Task: estimate the DFT-PBEsol result for the (11-20) surface of silver subfluoride (Ag2F) (space group P-3m1) (7.4 Å film).
Answer: work function 4.42 eV

Q: What does DFT-PBEsol give for an InTe(101) slab (space group I4/mcm) (10.7 Å film)?
A: The work function is 4.26 eV.

Task: estimate the DFT-PBE result for a (001)-cut slab of LaSe (about 9 Å thick, with Gd for the outermost La).
Answer: work function 2.71 eV

Task: estimate the DFT-PBE result for the (100) surface of WRuO4 (space group Cmmm) (10.2 Å film).
Answer: work function 5.60 eV

Experimentally, MoN (phase not stated) has a work function of 5.33 eV (capacitor top electrode material).
Task: estimate the PW91 result for a WC-type MoN(11-20) slab (space group P-6m2) (7.2 Å film).
Answer: work function 4.38 eV

Task: estimate the DFT-PBE result for a two-dimensional structure of Al$_{2}$TaNbTe$_{8}$.
Answer: work function 4.74 eV

Task: estimate the DFT-PBE result for a Ru$_{2}$Pt$_{2}$NiAl$_{5}$(110) slab (space group P4mm) (6.5 Å film).
Answer: work function 4.71 eV

Q: What does rSCAN give for a Ga$_{2}$Al$_{3}$(010) slab (space group Immm) (10.3 Å film)?
A: The work function is 4.37 eV.

Task: estimate the DFT-r2SCAN result for the (010) surface of TiTaNbC3 (space group Imm2) (8.8 Å film).
Answer: work function 3.60 eV

Q: What does DFT-PBEsol give for a TiSi(100) slab (space group Cmmm) (7.2 Å film)?
A: The work function is 4.05 eV.

Q: What does DFT-PBEsol give for a WGeSi(110) slab (space group I4mm) (9.2 Å film)?
A: The work function is 4.44 eV.

Measurements on PtSn4 (orthorhombic PtSn4, Ccce) find a work function of 4.7 eV (film, (010) face, photoemission secondary electron cut-off).
Q: What does DFT-PBEsol give for a PtSn$_{4}$(001) slab (space group Ccce) (6.4 Å film)?
A: The work function is 4.27 eV.

Q: What does DFT-PBE give for a Pt$_{2}$GeSi(100) slab (space group Pmn2$_{1}$) (3.6 Å film)?
A: The work function is 4.80 eV.

Task: estimate the DFT-PBEsol result for a TaSiC$_{2}$(11-20) slab (space group P3m1) (9.7 Å film).
Answer: work function 4.06 eV

Measurements on CuO (C2/c) find a work function of 5.34 eV (photoemission).
Q: What does DFT-PBEsol give for the (10-10) surface of CuO (space group P63mc) (8.0 Å film)?
A: The work function is 5.81 eV.

Q: What does DFT-PBEsol give for a EuZn$_{2}$PAs(11-20) slab (space group P3m1) (6.1 Å film)?
A: The work function is 3.53 eV.

Q: What does PBE+D3 give for a CaCO(100) slab (space group I4mm) (3.6 Å film)?
A: The work function is 3.03 eV.

Q: What does DFT (LDA) give for a Li$_{5}$In$_{4}$(11-20) slab (space group P-3m1) (9.4 Å film)?
A: The work function is 4.05 eV.

Task: estimate the DFT (LDA) result for the (100) surface of TaNb3V2C6 (space group C2/m) (9.2 Å film).
Answer: work function 4.29 eV

Q: What does DFT-PBE give for a TiVGeSi$_{3}$(100) slab (space group C2) (6.3 Å film)?
A: The work function is 4.28 eV.

Task: estimate the DFT-PBE result for a delafossite AgRhO$_{2}$(11-20) slab (space group R-3m) (7.8 Å film).
Answer: work function 4.47 eV

Experimentally, Si (Fd-3m) has a work function of 4.8 eV (single crystal, (001) face, clean 2x1 reconstructed surface, doping below 1e18 cm-3, photoemission yield spectroscopy).
Q: What does DFT-r2SCAN give for the (001) surface of beta-tin Si (space group I41/amd) (10.5 Å film)?
A: The work function is 4.42 eV.

Q: What does DFT-PBEsol give for Sn incorporated on the Ga sublattice (SnGa) in a sheet of GaAlO$_{3}$ (1 in 7) (remark: doubtful)?
A: The work function is 7.10 eV.

Task: estimate the DFT-PBEsol result for a (11-20)-cut slab of HfSiC$_{2}$ (about 10 Å thick (on the ordered crystal's own axes), with Ta for the outermost Hf).
Answer: work function 3.90 eV